First-principles data

BaCuGa3 (100) (I4mm, #107), 8.8 Å thick by HSE → theoretical E_gap 0.0 eV
VCo3Ni4 (100) (I4/mmm, #139), 5.2 Å thick by r²SCAN (remark: doubtful) → mean nearest-neighbour distance 2.424 Å, slab thickness d between the centres of the outermost atoms 3.599 Å, shortest interatomic distance 2.394 Å
Hg3SSe2 (Cc), (010) surface, 19.3 Å film by BEEF-vdW (remark: doubtful: it includes the strain energy of another functional's geometry) → surface energy 0.2 J/m2
YPtGa4 (110) (Cmcm, #63), 12.2 Å thick by optB88-vdW → DOS near EF (about ±0.2 eV) 0.410 states/eV per atom
Mo3Cu4Al4 (Cm, #8), substitutional Ag impurity at the Cu site (site 4 of 4), 1 in every 12 substituted by r²SCAN+rVV10 → ΔE_sub 0.9 eV
La6Ga2NO (Fm-3m), neutral La vacancy, 30-atom cell by r²SCAN+D3(BJ)-ATM → DOS near EF (about ±0.4 eV) 0.586 states/eV per atom
WNi2 (Immm) by PET-OMat-S (machine-learned potential) → polycrystalline shear modulus in the Voigt-Reuss-Hill approximation 102.6 GPa, aggregate Young's modulus Y (VRH) 269.8 GPa, Poisson's ratio (Voigt–Reuss–Hill average) 0.314, longitudinal wave speed cL in a polycrystal 5.308 km s⁻¹, transverse acoustic velocity vT in polycrystalline form 2.762 km s⁻¹, Debye characteristic temperature from elastic data 397.6 K
IrRh6Zn (P4/mmm, #123), neutral Zn-on-Rh antisite (next to 2 Ir, 8 Rh and 2 Zn), 32-atom supercell by r²SCAN → DOS near EF (about ±0.4 eV) 1.015 states/eV per atom
Mg7Pt2Au2 (Imm2, #44) by r²SCAN → ΔHf -0.6 eV per atom
NaZrS2 (11-20) (R-3m, #166), 9.1 Å thick by GGA-PBEsol → E_vac − EF 3.3 eV
Sc3IrGa5 (P-62m, #189) by r²SCAN+SOC (remark: doubtful) → DOS near EF (about ±0.2 eV) 0.311 states/eV per atom
Nb4AlC3 (P63/mmc) by PBEsol+DMFT → largest local d moment surviving at long times in the paramagnet 0.056 μB, largest equal-time local magnetic moment of any d shell 1.695 μB
powellite (CaMoO4) by r²SCAN → average volume per atom 13 Å³ per atom [experimental value: volume 12.99 Å³/atom (298 K, diffraction)]
Mg4In3Ga2 (C2/m, #12) by HSE → DOS near EF (about ±0.4 eV) 0.329 states/eV per atom
SrPt2Si (11-20) (P6222, #180), 4.1 Å thick by MS0 → E_vac − EF 3.1 eV
AgCuIn2Se4 (I-42m) by PET-OMAD-S (machine-learned potential) → polycrystalline shear modulus in the Voigt-Reuss-Hill approximation 16.30 GPa, aggregate Young's modulus Y (VRH) 44.62 GPa, elastic tensor component C11 69.94 GPa, elastic tensor component C12 51.79 GPa, elastic tensor component C13 49.93 GPa, elastic tensor component C33 66.81 GPa
TiCu2Ga (Fm-3m, #225) by r²SCAN → average volume per atom 13 Å³ per atom
RbMoTeO6 (P312), (11-20) surface, 8.0 Å film by TM (remark: doubtful: it includes the strain energy of another functional's geometry) → surface energy 0.3 J/m2
Tl2HgSnTe4 (100) (I-42m, #121), 16.8 Å thick by HSE → surface energy 0.1 J/m2
Ag2SnSe3 (Fdd2, #43), substitutional Na impurity at the Ag site (site 1 of 3), 1 in every 8 substituted by LDA (remark: doubtful: it includes the strain energy of another functional's geometry) → ΔE_sub -1.6 eV
Sr2La4Sn3O2 (101) (I4/mmm, #139), 14.5 Å thick by r²SCAN → E_vac − EF 2.5 eV
FeCo2Pt (P4/mmm, #123) by PET-OMat-S (machine-learned potential) → incompressibility 143 GPa
BeCd2SeTe2 (I-4m2), (100) surface, 10.6 Å film by r²SCAN → surface energy 0.3 J/m2
LiCrSe2 (11-20) (R-3m, #166), 7.3 Å thick by GGA-PBEsol → theoretical E_gap 0.0 eV